At the DFT (r2SCAN) level, CsPbTlCl6 (P312) (-1% biaxial strain in the (11-20) plane) shows an orientationally averaged electronic relative permittivity εr,∞ of 2.861 and a directionally averaged long-wavelength refractive index of 1.691.
At the DFT-PBEsol level, Hf₂CSe MAX phase (remark: without LO-TO splitting) shows a highest Γ-point phonon frequency of 594 cm^-1.
At the AM05 level, CsNbCl₆ (R3̄) (at p = 8 GPa) shows an orientationally averaged electronic relative permittivity εr,∞ of 4.941, a directionally averaged long-wavelength refractive index of 2.223 and a birefringence (ne − no) of -0.002.
At the hybrid DFT (HSE06) level, Al2PAs (Pmc21) (at 2 GPa) shows a theoretical E_gap of 2.37 eV.
According to PBEsol+D3(BJ), Mg₃CdGe₈ (R3̄m) (remark: doubtful: it includes the strain energy of another functional's geometry) has a ΔEf of -0.01 eV atom⁻¹.
According to DFT-PBEsol, Ti₄Co₇Ni (P2/m) (at p = 20 GPa) has an average volume per atom of 10.9 Å3/atom.
At the HISS level, TiMo3Ru4 (P-6m2) shows a theoretical E_gap of 0.00 eV.
According to OFR2, LaAg2In (Fm-3m) has an average volume per atom of 22.6 Å3/atom. Measurements on LaAg2In (Fm-3m) find a volume of 22.90 Å³/atom (diffraction).